Simulation summary

| crystal | symmetry | system | lab value | functional | remark | result |
|---|---|---|---|---|---|---|
| Nb2TaW6 | C2/m | - | - | GGA-PBEsol | - | N(E) within ~0.2 eV of EF 0.418 states/eV per atom; polycrystalline shear modulus in the Voigt-Reuss-Hill approximation 119.3 GPa; Young's modulus E in the Hill approximation 313.0 GPa; VRH Poisson's ratio 0.312; polycrystalline longitudinal elastic wave velocity vl 5.106 km s⁻¹; isotropic aggregate VS 2.669 km s⁻¹ |
| Li2Y2SiS6 | Cc | - | - | SOGGA | - | conduction-band effective mass 1.18 m_e |
| Co5Pd2Ni5 | C2/m | - | - | SOGGA | doubtful: it includes the strain energy of another functional's geometry | ΔHf 0.04 eV atom⁻¹ |
| YLu2Au3 | P4/mmm | - | - | DFT-LDA | - | calculated bandgap energy 0.00 eV |
| Tl2WBr6 | Fm-3m | - | - | DFT-LDA | - | N(E) within ~0.2 eV of EF 0.892 states/eV per atom |
| AlB4N5 | I-4 | +1.5% uniaxial strain along [001] | - | HSE | - | calculated Eg (direct) 5.949 eV; mh* (harmonic average over directions) 0.579 m_e; energy relative to the unstrained structure 2.518 meV per atom; uniaxial stress (tension positive) 8.405 GPa |
| Co4Pt5 | I4/mmm | - | - | PBEsol+DMFT | - | calculated bandgap energy 0.00 eV |
| SiGe | P-6m2 | -0.75% biaxial strain in the (10-10) plane | - | r²SCAN | - | wavenumber of the lowest-lying optical phonon at the Brillouin zone centre (negative if imaginary) 64.39 cm-1 |
| Fe6GaAl | P4/mmm | - | - | SevenNet-0 (machine-learned potential) | - | polycrystalline shear modulus in the Voigt-Reuss-Hill approximation 62.47 GPa; Young's modulus E in the Hill approximation 168.7 GPa; elastic tensor component C11 224.2 GPa; elastic tensor component C12 170.8 GPa; elastic tensor component C13 166.8 GPa; elastic tensor component C33 228.6 GPa |
| Ti4W5 | P-3m1 | - | - | PET-OMAD-S (machine-learned potential) | - | ΔHf 0.01 eV atom⁻¹ |
| HfO2 | P3121 | - | HfO2 (P21/c): volume 11.53 Å³/atom (diffraction) | GGA-PBEsol | - | V/N 24.2 Å³/atom |
| Sn5Ge3O8 | P4mm | +1.5% biaxial strain in the (001) plane | - | rev-vdW-DF2 | - | energy relative to the unstrained structure 3.645 meV per atom; average in-plane stress (σxx + σyy)/2 (tensile > 0) 2.472 GPa |
| Sr2Fe3O5 | Cmmm | - | - | PET-OMat-S (machine-learned potential) | - | incompressibility 89 GPa |
| Be5Fe | F-43m | spins alternating (111) planes | - | r²SCAN | - | N(E) within ~0.4 eV of EF 0.400 states/eV per atom; maximum local spin moment 2.194 Bohr magnetons; E − EFM (reference started ferromagnetic) -45.51 meV per Fe atom |
| lead zinc tungstate (Pb2ZnWO6) | I4/m | - | - | HSE | - | calculated Eg (direct) 3.647 eV; median optical excitation energy 6.778 eV |
| cubic BaNbO3 | - | at 3 GPa | BaNbO3 (Pm-3m) at ambient pressure: volume 13.18 Å³/atom (diffraction) | vdW-DF-cx | - | V/N 13.5 Å³/atom |